DFT results

Within MACE-MPA-0+D3(BJ) (machine-learned potential), Na2TaNbO6 (P4/mmm) is found to have a VRH shear modulus G of 100.9 GPa, a Hill Young's modulus EH of 256.9 GPa, a second-order elastic constant C11 of 410.3 GPa, a second-order elastic constant C12 of 76.96 GPa, a second-order elastic constant C13 of 76.13 GPa and a second-order elastic constant C33 of 413.8 GPa.
orthorhombic ordered Hf0.25Ti0.75O2 (Cmmm) (uniaxial strain ∥ [100]: -1%) was studied in GGA-PBE (remark: doubtful), where its electron effective mass equals 1.08 mₑ.
Within PET-MAD-S 1.6 (machine-learned potential), hexagonal MgSiZn (P-6m2) (remark: doubtful: it relaxed to a cell whose proportions differ from the given one's by over 8%) is found to have a softest optical mode frequency at q = 0 (negative if unstable) of -58.79 cm-1.
Within GGA-PBEsol, monoclinic Ce3O8Sn (C2/m) is found to have a softest optical mode frequency at q = 0 (negative if unstable) of 84.27 cm-1.
Within PBE0, hexagonal AlB3N4 (P-6m2) is found to have a computed VBM–CBM gap of 4.39 eV.
rhombohedral Cd2Pb2S5Sn (R3m) was studied in LDA, where its volume per atom equals 22.5 Å³ per atom.
Cu3Au-type Cu3Pd ((001)-plane biaxial strain: +1%) was studied in GGA-PBEsol (remark: without LO-TO splitting), where its maximum zone-center phonon frequency (no LO-TO splitting) equals 249 cm-1.
berlinite aluminum phosphate (P3121) ((0001)-plane biaxial strain: +2%) was studied in HSE06@PBE, where its computed VBM–CBM gap equals 7.27 eV. In the lab, unstrained AlPO4 (phase not stated) shows an optical gap of 8.1 eV.
Within SevenNet-0 (machine-learned potential), tetragonal CSi3 (P-4m2) (remark: doubtful: it relaxed to a cell whose proportions differ from the given one's by over 8%) is found to have a softest optical mode frequency at q = 0 (negative if unstable) of 222.4 cm-1.
Within r²SCAN, Mg3Sb2 (P-3m1) (-1.5% biaxial strain in the (0001) plane) is found to have an εzz (z normal to the (0001) plane) of 0.744 %.
tetragonal GaN2Y (P4/mmm) was studied in GGA-PBE, where its ρ equals 6.018 g/cm3, its average nearest-neighbor distance equals 2.331 Å, its lattice parameter a equals 3.324 Å, its c-axis lattice parameter equals 4.662 Å and its average distance from the Ga site to its 6 nearest neighbors equals 2.344 Å.
rhombohedral AsGaInSb (R3m) was studied in PBE+D3(BJ), where its volume per atom equals 29.1 Å³ per atom.
monoclinic ordered Sb2Se0.5Te2.5 (Cm) (under 2 GPa pressure) was studied in PBE+D3(BJ), where its computed VBM–CBM gap equals 0.00 eV.
cubic Co2Te4Zn (Fd-3m) was studied in PET-OMat-S (machine-learned potential), where its softest optical mode frequency at q = 0 (negative if unstable) equals 74.71 cm-1.
Within vdW-DF-cx, tetragonal ordered Li0.8Na0.2F (I4/mmm) ([001], [100] shear strain component = +2.25%) is found to have a strain energy per atom of 0.675 meV/atom and a shear stress τ of 0.978 GPa.
monoclinic ordered Sn0.5Ge0.5O2 (P21/c) was studied in vdW-DF2, where its volume per atom equals 12.2 Å³ per atom.
Within HSEsol, tetragonal thallium monosulfide (I4/mcm) (under 2 GPa pressure) is found to have a computed VBM–CBM gap of 0.89 eV. Experimentally, TlS (I4/mcm) at ambient pressure has a band gap of 0.9 eV.
Within GGA-PBEsol, rhombohedral ordered Ge0.4Si0.6C (R3m) is found to have a volume per atom of 11.4 Å³ per atom.
TaSi5C6 (P3m1) was studied in GGA-PBEsol, where its average DOS within approximately ±0.4 eV of the Fermi level equals 0.183 states/eV per atom.
rhombohedral Ag2NbO6V (R3) was studied in PET-OMat-S (machine-learned potential), where its second-order elastic constant C44 equals 13.39 GPa, its ν_VRH equals 0.426, its polycrystalline P-wave velocity equals 4.436 km/s, its speed of sound (shear waves, polycrystal) equals 1.593 km/s and its Debye temperature from elastic wave velocities equals 234.4 K.
Within GGA-PBE, LiLaHfTiO6 (F-43m) (remark: doubtful) is found to have an electron effective mass of 0.66 mₑ.
Within MACE-MPA-0 (machine-learned potential), La2GaAlO6 (I4/m) is found to have a volume per atom of 11.6 Å³ per atom.
Within GGA-PBE, tetragonal KLiTe (P4/nmm) ((001)-plane biaxial strain: +1%) is found to have a softest optical mode frequency at q = 0 (negative if unstable) of 67.82 cm-1.
Within MACE-MPA-0 (machine-learned potential), rhombohedral AlBi2FeO6 (R3) is found to have an incompressibility of 105 GPa.
Within Tersoff (force field), GeSi2 (Imma) (at 3 GPa) is found to have a softest optical mode frequency at q = 0 (negative if unstable) of 159.6 cm-1.
chalcopyrite zinc germanium arsenide (I-42d) (uniaxial strain ∥ [001]: -3%) was studied in GGA-PBE (remark: without LO-TO splitting), where its maximum zone-center phonon frequency (no LO-TO splitting) equals 260 cm-1. When unstrained ZnGeAs2 (I-42d) is measured, the highest zone-centre phonon is 276 cm⁻¹ (room-temperature micro-Raman).
Within r²SCAN, cubic PdPtSi (F-43m) (uniaxial strain ∥ [001]: -3%) is found to have an average DOS within approximately ±0.2 eV of the Fermi level of 0.378 states/eV per atom, an average vF of 7.828 10⁵ m/s, a strain energy per atom of 2.479 meV/atom and a uniaxial tensile stress (negative in compression) of -4.412 GPa.
Within r²SCAN, a sheet of WTe2 (-1% biaxial strain in its plane) is found to have an ionization potential of 4.83 eV.
Within PBE+D3(BJ), monoclinic PtS4Zr (P2/m) ((100)-plane biaxial strain: +0.8%) is found to have a volume per atom of 19.9 Å³ per atom.
rhombohedral CoMnNi6 (R-3m) was studied in GGA-PBEsol, where its lattice parameter a equals 3.929 Å, its c-axis lattice parameter equals 19.23 Å, its ρ equals 9.030 g/cm3 and its average nearest-neighbor distance equals 2.391 Å.
A two-dimensional crystal of ordered AlSe0.5S0.5 was studied in CHGNet 0.3.0 (machine-learned potential), where its softest optical mode frequency at q = 0 (negative if unstable) equals 34.48 cm-1.
Within SevenNet-l3i5 (machine-learned potential), tetragonal O6PbSn2Sr (P4/mmm) is found to have a formation enthalpy of -1.76 eV atom⁻¹.